PBEsol gives tetrataenite (NiFe) a net magnetization of 1.60 μB per atom. In experiments on Fe0.5Ni0.5 (alloy, Fm-3m), the saturation moment per atom is 1.69 μB (experimental value quoted from Swartzendruber et al.). PBE predicts that CrGeTe₂ (Pnnm) (+0.8% (001) biaxial strain) has a net magnetization of 1.00 μB per atom. PBE+U predicts that CuCdFeF6 (P-31c) has a net magnetization of 0.56 μB per atom. r2SCAN gives titanium vanadium oxide (TiVO₄) (I4̄m2) (+3.6% (001) biaxial strain) a net magnetization of 0.17 μB per atom. optB88-vdW gives Cr₂OSeBr₂ (Pmm2) a net magnetization of 1.00 μB per atom. r2SCAN predicts that β-quartz-type FePO₄ (remark: not the ground state) has a net magnetization of 0.83 μB per atom. LDA (VWN) predicts that intermetallic Co₅Pt₃Pd₂ (P2/m) ((010)-layered antiferromagnetic order) has a net magnetization of 0.00 μB per atom. LDA+U gives MoVP₂I₂ (P6̄m2) a net magnetization of 0.50 μB per atom.